| crystal | symmetry | system | theory | remark | result | expt. |
|---|---|---|---|---|---|---|
| GaN | - | at the lattice parameters of AlN | MACE-MPA-0 (machine-learned potential) | - | G_Hill 93.52 GPa; Hill-averaged Young's modulus 246.6 GPa; elastic stiffness c11 381.2 GPa; elastic stiffness c12 188.8 GPa; elastic stiffness c13 135.6 GPa; elastic stiffness c33 359.2 GPa | unstrained GaN (P63mc): shear modulus = 123 GPa (isotropic average of measured elastic constants), Young's modulus = 294 GPa, C12 = 145 GPa (298 K); unstrained GaN (wurtzite, P63mc): C11 = 390 GPa (single crystal, bulk), C13 = 106 GPa (single crystal, bulk), C33 = 398 GPa |
| ordered Si0.5Ge0.5 | Pmma, orthorhombic | - | PBEsol | - | G_Hill 55.92 GPa; Hill-averaged Young's modulus 136.4 GPa; ΔE (vs. Cm phase) 0.74 meV/atom | - |
| Si3Ge2Sn | P3m1 | - | LDA | doubtful | G_Hill 18.40 GPa; Hill-averaged Young's modulus 50.93 GPa; elastic stiffness c11 98.61 GPa; elastic stiffness c12 80.47 GPa; elastic stiffness c13 33.66 GPa; elastic stiffness c33 166.5 GPa | - |
| CuMnSe2 | P3m1, trigonal | - | PET-OMat-S (machine-learned potential) | - | G_Hill 7.14 GPa; Hill-averaged Young's modulus 20.59 GPa; elastic stiffness c11 76.04 GPa; elastic stiffness c12 54.83 GPa; elastic stiffness c13 44.49 GPa; elastic stiffness c33 95.81 GPa | - |
| Mn2CuZn | P4/mmm, tetragonal | - | SevenNet-0 (machine-learned potential) | - | G_Hill 32.03 GPa; Hill-averaged Young's modulus 82.96 GPa; highest Γ-point phonon frequency of the simulation cell 221.5 cm^-1 | - |
| zinc-blende InBi | - | - | LDA | - | G_Hill 15.79 GPa; Hill-averaged Young's modulus 41.86 GPa; ΔE (vs. P4/nmm phase) 39.85 meV/atom; Voigt-Reuss-Hill Poisson ratio ν_VRH 0.326; polycrystalline longitudinal elastic wave velocity vl 2.907 km/s; transverse elastic wave velocity in the polycrystal 1.478 km/s | - |
| V2SiN | P4/mmm, tetragonal | - | PET-OMat-S (machine-learned potential) | not the ground state | G_Hill 67.79 GPa; Hill-averaged Young's modulus 181.1 GPa; elastic stiffness c11 296.4 GPa; elastic stiffness c12 208.7 GPa; elastic stiffness c13 70.65 GPa; elastic stiffness c33 366.2 GPa | - |
| PdCdP4 | Pc, monoclinic | - | PET-MAD-S 1.6 (machine-learned potential) | - | G_Hill 31.44 GPa; Hill-averaged Young's modulus 82.91 GPa; Voigt-Reuss-Hill Poisson ratio ν_VRH 0.318; polycrystalline longitudinal elastic wave velocity vl 4.771 km/s; transverse elastic wave velocity in the polycrystal 2.463 km/s; elastic Debye temperature θD 311.5 K | - |
| TiWAl6 | P4/mmm, tetragonal | - | PET-MAD-S 1.6 (machine-learned potential) | - | G_Hill 90.12 GPa; Hill-averaged Young's modulus 216.8 GPa; elastic stiffness c11 203.5 GPa; elastic stiffness c12 122.8 GPa; elastic stiffness c13 41.26 GPa; elastic stiffness c33 276.9 GPa | - |
| ordered Hf0.5Ti0.5N | P4/mmm, tetragonal | at the lattice parameters of HfZrN2 | MACE-MPA-0 (machine-learned potential) | - | G_Hill 104.5 GPa; Hill-averaged Young's modulus 263.2 GPa; elastic stiffness c11 328.0 GPa; elastic stiffness c12 103.9 GPa; elastic stiffness c13 116.5 GPa; elastic stiffness c33 313.2 GPa | - |
| SnSi5Ge6 | Pm, monoclinic | - | PET-OMat-S (machine-learned potential) | - | G_Hill 46.05 GPa; Hill-averaged Young's modulus 111.9 GPa; Voigt-Reuss-Hill Poisson ratio ν_VRH 0.215; empirical-model Hv 6.954 GPa; polycrystalline longitudinal elastic wave velocity vl 5.518 km/s; transverse elastic wave velocity in the polycrystal 3.327 km/s | - |
| ordered Ge0.2Si0.8C | I-4m2, tetragonal | - | PBEsol | - | G_Hill 178.4 GPa; Hill-averaged Young's modulus 419.1 GPa; elastic stiffness c11 487.7 GPa; elastic stiffness c12 24.10 GPa; elastic stiffness c13 133.7 GPa | - |
| 2H ε-GaSe | - | - | PBE+D3(BJ) | - | G_Hill 19.47 GPa; Hill-averaged Young's modulus 48.27 GPa; elastic stiffness c11 92.43 GPa; elastic stiffness c12 25.01 GPa; elastic stiffness c13 11.31 GPa | C11 = 105 GPa (Brillouin scattering by Chiang et al.), C12 = 32.5 GPa (Brillouin scattering by Chiang et al.), C13 = 12.2 GPa (Brillouin scattering) |
| BaSc2Si2O8 | P-3 | - | SevenNet-l3i5 (machine-learned potential) | - | G_Hill 23.17 GPa; Hill-averaged Young's modulus 62.09 GPa; elastic stiffness c11 102.2 GPa; elastic stiffness c12 48.11 GPa; elastic stiffness c13 46.98 GPa; elastic stiffness c33 92.76 GPa | - |
| ZrFeH2 | Cmmm, orthorhombic | - | MACE-MPA-0 (machine-learned potential) | - | G_Hill 51.80 GPa; Hill-averaged Young's modulus 140.9 GPa; Voigt-Reuss-Hill Poisson ratio ν_VRH 0.360; polycrystalline longitudinal elastic wave velocity vl 5.875 km/s; transverse elastic wave velocity in the polycrystal 2.750 km/s; elastic Debye temperature θD 442.5 K | - |
| HfZr3CN3 | R3m | - | PET-OMat-S (machine-learned potential) | - | G_Hill 142.0 GPa; Hill-averaged Young's modulus 353.9 GPa; elastic stiffness c11 419.3 GPa; elastic stiffness c12 133.2 GPa; elastic stiffness c13 149.1 GPa; elastic stiffness c33 387.6 GPa | - |